Simulation summary

InSb in Pmmn, (010) surface, 12.2 Å film by DFT-PBE -> specific surface energy 0.24 J m⁻²
calcium zirconium trioxide in P3m1, #156, (112̄0) face, 3.5 Å thick layer by HSE06@PBE -> calculated minimum vertical band gap 5.275 eV
cubic boron monoarsenide in F4̄3m, #216, (110) face, 20.4 Å thick layer by DFT-PBEsol -> conduction band minimum below the vacuum level 4.86 eV
WMo₂ in Fmmm, #69, (100) face, 7.8 Å thick layer by WC (remark: doubtful: it includes the strain energy of another functional's geometry) -> specific surface energy 3.97 J m⁻²
Pd₂GeSi in Pmn2₁, #31, (100) face, 7.0 Å thick layer by MACE-MPA-0 (machine-learned potential) -> specific surface energy 1.18 J m⁻²
MoWSeTe₃, sheet by DFT-r2SCAN (remark: doubtful: it includes the strain energy of another functional's geometry) -> alloy formation energy referenced to the corresponding W₂SeTe₃ and Mo₂SeTe₃ sheets 2.370 meV atom⁻¹
LaMnSi₂ in Cmcm, #63 by BLYP -> near-Fermi-level density of states (DOS, window half-width ≈ 0.2 eV) 0.460 states/eV per atom, spin polarisation near the Fermi level -18.40 %, largest atomic spin magnetic moment 1.805 Bohr magnetons; vs experiment: ordered moment = 2.07 μB (TbFeSi2 type, for Mn, neutron diffraction)
Sc2InN3 in Immm, (010) surface, 4.6 Å film by DFT-HSE06 -> ionization energy 4.53 eV
ZnGeCl₆, sheet by DFT-PBE -> a-axis length 6.194 Å, average distance from each atom to its closest neighbor 2.354 Å, thickness d from the bottommost to the topmost atom 2.723 Å, mean Ge–neighbor distance (6 nearest neighbors) 2.336 Å
W₂As₃ in C2/m, #12, neutral W vacancy (VW) (8-fold site), cell size N_atoms = 30 by DFT-PBEsol -> near-Fermi-level density of states (DOS, window half-width ≈ 0.4 eV) 0.417 states/eV per atom
Al₅InAs₆ in Cm, #8, (010) face, 6.1 Å thick layer by DFT-PBE (remark: doubtful: it includes the strain energy of another functional's geometry) -> specific surface energy 0.73 J m⁻²
delta-gallium monoselenide, sheet, 2 layers thick by SevenNet-l3i5+D3(BJ) (machine-learned potential) -> cleavage energy E_cl 0.31 J m⁻²
HgZn7Te8 in Pm by PBE+D3 -> calculated largest gap near E_F 0.907 eV, calculated energy gap between occupied and unoccupied states 0.907 eV
chalcostibite-type copper antimony diselenide, (010) face, 6.1 Å thick layer by DFT-r2SCAN (remark: doubtful: it includes the strain energy of another functional's geometry) -> specific surface energy 0.31 J m⁻²
Ba2LaPO6 in Fm-3m by DFT-PBEsol -> enthalpy of formation -2.86 eV atom⁻¹
TiO2-II in Pbcn by DFT-r2SCAN -> a-axis length 4.549 Å, cell parameter along the b axis 5.516 Å, unit cell dimension c 4.910 Å, calculated density 4.306 g/cm³, average distance from each atom to its closest neighbor 1.881 Å, minimum atomic pair distance r_min 1.881 Å; vs experiment: a = 4.531, b = 5.501, c = 4.906 Å (powder, on the paper's own axes), density = 4.33 g/cm³ (columbite TiO2-II)
ferroelectric orthorhombic zirconium(IV) oxide, (100) face, 10.6 Å thick layer by HSE06@PBE (remark: doubtful: the cells may differ in a second way, such as a distortion that only some of them made, so their differences needn't come from the stated change) -> calculated minimum vertical band gap 5.639 eV; vs experiment: bulk ZrO2 (monoclinic, P21/c): smallest direct gap = 5.3 eV (electron energy loss spectroscopy)
Cd₂Cl₃Br in P3m1, #156 by PBE+D3(BJ) -> a-axis length 3.893 Å, unit cell dimension c 11.90 Å
CdI2-type GeI2 in P-3m1, sheet, 4 layers by DFT (LDA) -> cleavage energy E_cl 0.15 J m⁻²
LaSi₂NbO₈ in I4̄m2, #119 by DFT-PBEsol (remark: doubtful) -> average electron effective mass 3.46 mₑ
Nb3Br8 in R-3m by PBE+D3(BJ) -> a-axis length 7.054 Å, unit cell dimension c 38.53 Å, calculated density 5.508 g/cm³, average distance from each atom to its closest neighbor 2.619 Å, average layer-to-layer distance 6.421 Å; vs experiment: a = 7.08, c = 38.975 Å (diffraction), density = 5.404 g/cm³ (β, X-ray density)
HfTi₃Si₈ in C2, #5, substitutional Al impurity at the Si site (AlSi) (next to 2 Hf, 6 Si and 4 Ti), substituted fraction x = 1/24 by DFT-PBEsol -> near-Fermi-level density of states (DOS, window half-width ≈ 0.4 eV) 0.270 states/eV per atom
TiMoC in I-4m2 by MACE-MPA-0 (machine-learned potential) -> mean atomic volume 13.0 Å3/atom
ZrTi3O8 in Cm by DFT-PBE -> a-axis length 12.54 Å, cell parameter along the b axis 3.823 Å, unit cell dimension c 6.743 Å
beta-NaFeO2-type magnesium silicon nitride, neutral Mg vacancy (VMg), 32-atom simulation cell, with respect to the elemental phases by PBE+D3(BJ) (remark: doubtful: it includes the strain energy of another functional's geometry) -> formation enthalpy 6.56 eV
BeZnO₂ in I4̄2d, #122, substitutional Au impurity at the Zn site (AuZn), substituted fraction x = 1/10 by PBE0@PBE -> calculated energy gap between occupied and unoccupied states 2.258 eV, total magnetic moment per cell 1 Bohr magnetons, largest atomic spin magnetic moment 0.393 Bohr magnetons
GaBNP in R3m, #160, (112̄0) face, 4.8 Å thick layer by DFT-PBE -> calculated bandgap 0.47 eV
TiOCl in Pmmn by r2SCAN+D3(BJ) -> a-axis length 3.247 Å, cell parameter along the b axis 4.003 Å, unit cell dimension c 7.403 Å, calculated density 3.428 g/cm³, average distance from each atom to its closest neighbor 2.139 Å, average layer-to-layer distance 7.403 Å; vs experiment: a = 3.38 Å (single crystal, X-ray diffraction, on the paper's own axes), density = 3.14 g/cm³ (orthorhombic)
TiVO₄ in Cmmm, #65, (010) face, 9.9 Å thick layer by DFT-r2SCAN -> near-Fermi-level density of states (DOS, window half-width ≈ 0.2 eV) 0.256 states/eV per atom, spin polarisation near the Fermi level 100 %, largest atomic spin magnetic moment 1.423 Bohr magnetons
BiSbSe3 in Cc, (010) surface, 7.5 Å film by rSCAN -> calculated bandgap 1.25 eV
MgZnSe₂ in R3m, #160, (112̄0) face, 8.2 Å thick layer by HSE06@PBE -> calculated bandgap 3.25 eV
Si3C in R3m by DFT-PBE -> calculated bandgap 0.00 eV